HfSiO$_4$ in P2 by SevenNet-l3i5+D3(BJ) (machine-learned potential) => shear modulus (VRH average) 13.66 GPa, isotropic Young's modulus in the Voigt–Reuss–Hill (VRH) scheme 36.31 GPa, Poisson's ratio (Voigt–Reuss–Hill average) 0.329, polycrystalline longitudinal elastic wave velocity v$_l$ 3.304 km/s, isotropic aggregate V$_S$ 1.668 km/s, Debye temperature from elastic constants 224.5 K; vs experiment: HfSiO4 (I41/amd): Young's modulus = 297 GPa (powder, nanoindentation)
Ga2SeS in R3m by PBE+D3(BJ) => shear modulus (VRH average) 21.50 GPa, isotropic Young's modulus in the Voigt–Reuss–Hill (VRH) scheme 52.90 GPa, single-crystal elastic constant C11 102.5 GPa, single-crystal elastic constant C12 26.05 GPa, single-crystal elastic constant C13 11.15 GPa
H$_2$CuSiO$_4$ in Pm by MACE-MPA-0 (machine-learned potential) => shear modulus (VRH average) 56.03 GPa, isotropic Young's modulus in the Voigt–Reuss–Hill (VRH) scheme 135.2 GPa, Poisson's ratio (Voigt–Reuss–Hill average) 0.207, polycrystalline longitudinal elastic wave velocity v$_l$ 6.069 km/s, isotropic aggregate V$_S$ 3.691 km/s, Debye temperature from elastic constants 608.1 K
CdSe in F-43m, on the lattice of CdS by PBEsol => shear modulus (VRH average) 8.25 GPa, isotropic Young's modulus in the Voigt–Reuss–Hill (VRH) scheme 24.05 GPa, single-crystal elastic constant C11 97.50 GPa, single-crystal elastic constant C12 90.57 GPa, single-crystal elastic constant C44 14.56 GPa; vs experiment: CdSe (F-43m): Young's modulus = 53 GPa (film, on GaSb (211)B substrate, nanoindentation); unstrained CdSe (P63mc): shear modulus = 15.3 GPa
La$_2$NiZnS$_6$ in R-3 by PET-OMAD-S (machine-learned potential) => shear modulus (VRH average) 21.10 GPa, isotropic Young's modulus in the Voigt–Reuss–Hill (VRH) scheme 57.93 GPa, single-crystal elastic constant C11 126.8 GPa, single-crystal elastic constant C12 73.48 GPa, single-crystal elastic constant C13 56.58 GPa, single-crystal elastic constant C33 82.52 GPa
WMoB in P3m1 by PET-OMat-S (machine-learned potential) => shear modulus (VRH average) 123.8 GPa, isotropic Young's modulus in the Voigt–Reuss–Hill (VRH) scheme 320.7 GPa, single-crystal elastic constant C11 428.2 GPa, single-crystal elastic constant C12 156.4 GPa, single-crystal elastic constant C13 183.4 GPa, single-crystal elastic constant C33 448.4 GPa
Zr2S3Se in P3m1 by PBE+D3(BJ) => shear modulus (VRH average) 17.04 GPa, isotropic Young's modulus in the Voigt–Reuss–Hill (VRH) scheme 45.05 GPa, single-crystal elastic constant C11 130.9 GPa, single-crystal elastic constant C12 53.57 GPa, single-crystal elastic constant C13 14.89 GPa, single-crystal elastic constant C33 37.62 GPa
Ba2SrSn3O9 in P-3m1 by rigid-ion Morse (force field) => shear modulus (VRH average) 91.87 GPa, isotropic Young's modulus in the Voigt–Reuss–Hill (VRH) scheme 229.9 GPa, single-crystal elastic constant C11 278.8 GPa, single-crystal elastic constant C12 93.21 GPa, single-crystal elastic constant C13 91.13 GPa, single-crystal elastic constant C33 279.2 GPa
TaMoC2 in P4/mmm by PET-OMat-S (machine-learned potential) => shear modulus (VRH average) 162.1 GPa, isotropic Young's modulus in the Voigt–Reuss–Hill (VRH) scheme 416.7 GPa, single-crystal elastic constant C11 538.0 GPa, single-crystal elastic constant C12 264.4 GPa, single-crystal elastic constant C13 168.6 GPa, single-crystal elastic constant C33 630.4 GPa
SrZn$_2$Ag in P4/mmm by PET-OMat-S (machine-learned potential) => shear modulus (VRH average) 22.27 GPa, isotropic Young's modulus in the Voigt–Reuss–Hill (VRH) scheme 56.66 GPa, single-crystal elastic constant C11 61.83 GPa, single-crystal elastic constant C12 26.00 GPa, single-crystal elastic constant C13 28.65 GPa, single-crystal elastic constant C33 89.16 GPa
Mo2CrN3 in R-3 by MACE-MPA-0 (machine-learned potential) => shear modulus (VRH average) 193.7 GPa, isotropic Young's modulus in the Voigt–Reuss–Hill (VRH) scheme 500.9 GPa, single-crystal elastic constant C11 623.7 GPa, single-crystal elastic constant C12 260.6 GPa, single-crystal elastic constant C13 277.7 GPa, single-crystal elastic constant C33 779.0 GPa
Pb$_2$AlNbO$_6$ in P4/mmm by MACE-MPA-0 (machine-learned potential) => shear modulus (VRH average) 91.25 GPa, isotropic Young's modulus in the Voigt–Reuss–Hill (VRH) scheme 231.4 GPa, single-crystal elastic constant C11 293.7 GPa, single-crystal elastic constant C12 104.6 GPa, single-crystal elastic constant C13 113.7 GPa, single-crystal elastic constant C33 247.8 GPa